Computed values

r2SCAN meta-GGA run on MgCdZnS3 (R3m, no. 160), -1% axial strain in the [11-20] direction finished: c lattice constant = 29.53 Å, D_calc = 3.681 g/cm^3, mean nearest-neighbor separation = 2.407 Å, shortest Cd–neighbor distance in the first coordination shell = 2.506 Å, maximum first-shell bond length around cadmium = 2.536 Å, ⟨ε_⊥⟩ = 0.323 %
PET-OMat-S (machine-learned potential) run on CaCuP (P63/mmc, no. 194) finished: lowest zone-centre optic mode frequency (negative when imaginary) = 98.05 cm-1
r2SCAN meta-GGA run on Ti2Cu (Fmmm, no. 69) finished: average volume per atom = 15.2 A^3/atom
PET-OMAD-S (machine-learned potential) run on A15 Ta3Sn, -1.5% axial strain in the [111] direction finished: elastic strain energy = 1.352 meV/atom, applied uniaxial stress (σ > 0 for tension) = -1.672 GPa
r2SCAN meta-GGA run on WGe (P4/nmm, no. 129) finished: DOS within ~0.2 eV of E_F = 0.188 states/eV per atom, Fermi-surface average of v_F = 4.569 10⁵ m/s
PET-MAD-S 1.6 (machine-learned potential) run on Sn2PbSi (P3m1, no. 156), under an applied pressure of 1.5 GPa (remark: without LO-TO splitting) finished: highest-frequency Γ mode without LO–TO splitting = 439 cm-1
DFT-LDA run on D03 Mg3La (remark: doubtful: the k-mesh, or the interpolation on it, may be too coarse) finished: DOS within ~0.2 eV of E_F = 0.487 states/eV per atom, Fermi-surface average of v_F = 5.760 10⁵ m/s
r2SCAN meta-GGA run on α-V2O5 (Pmmn, no. 59), +3% biaxial (100) strain at constant perpendicular cell length finished: mean nearest-neighbor separation = 1.691 Å, shortest O–neighbor distance in the first coordination shell = 1.571 Å, maximum first-shell bond length around oxygen = 2.084 Å
AM05 run on RbF2 (I4/mmm, no. 139), +1% axial strain in the [100] direction (remark: without LO-TO splitting) finished: highest-frequency Γ mode without LO–TO splitting = 419 cm-1
r2SCAN meta-GGA run on YGa3N4 (I-42m, no. 121) finished: formation energy = -0.80 eV per atom
r²SCAN+rVV10 run on Y10ZnIn (I4/mmm, no. 139) finished: average volume per atom = 30.3 A^3/atom
HSEsol run on SrCaNI (P-6m2) finished: calculated band gap E_g = 2.96 eV
PET-OMat-S (machine-learned potential) run on Sc4IrZn3 (P4/mmm, no. 123) finished: lowest zone-centre optic mode frequency (negative when imaginary) = 54.74 cm-1
HSE06 hybrid DFT run on ScPtP (P-6m2, no. 187) finished: elastic stiffness c13 = 74.72 GPa, elastic stiffness c33 = 163.0 GPa, elastic stiffness c44 = 50.98 GPa, Poisson's ratio ν_H in the Hill approximation = 0.365, polycrystalline longitudinal sound velocity = 4.830 km s⁻¹, speed of sound (shear waves, polycrystal) = 2.228 km s⁻¹
HSE06 hybrid DFT run on Ba2SrPbPt2O6 (Cm, no. 8), under biaxial strain of -0.8% in the (010) plane finished: calculated band gap E_g = 1.80 eV
GFN1-xTB (tight binding) run on ordered InP0.4As0.6 (C2, no. 5) finished: lowest zone-centre optic mode frequency (negative when imaginary) = 44.58 cm-1
HSEsol run on NbIrCo2 (P4/mmm, no. 123) finished: average volume per atom = 12.4 A^3/atom
r²SCAN+D4 run on K3Ag3P2 (R-3m, no. 166) finished: formation energy = -0.37 eV per atom
GW (G₀W₀@r²SCAN) run on K4H2ClBr (P2/m, no. 10), under an applied pressure of 6 GPa finished: calculated direct gap E_g,dir = 7.244 eV
r2SCAN meta-GGA run on VMn2Ga (I4/mmm, no. 139) (remark: doubtful) finished: average volume per atom = 13.9 A^3/atom; vs observed: VMn2Ga (Fm-3m): volume 14.15 Å³/atom (diffraction)
HSE06 hybrid DFT run on In2Al2NP3 (Pmm2, no. 25) finished: cell parameter a = 3.881 Å, unit cell dimension b = 7.662 Å, c lattice constant = 5.348 Å, D_calc = 4.078 g/cm^3, mean nearest-neighbor separation = 2.208 Å, shortest P–neighbor distance in the first coordination shell = 2.359 Å
r2SCAN meta-GGA run on K3NaMoWO8 (P3m1, no. 156), +0.5% axial strain in the [11-20] direction finished: elastic strain energy = 0.061 meV/atom, applied uniaxial stress (σ > 0 for tension) = 0.234 GPa
HSE06 hybrid DFT run on Zr3Sb2 (R-3m, no. 166) finished: DOS within ~0.2 eV of E_F = 0.685 states/eV per atom
PET-OMAD-S (machine-learned potential) run on Zr2PtPdSi2 (Pmn21) (remark: without LO-TO splitting) finished: highest-frequency Γ mode without LO–TO splitting = 365 cm-1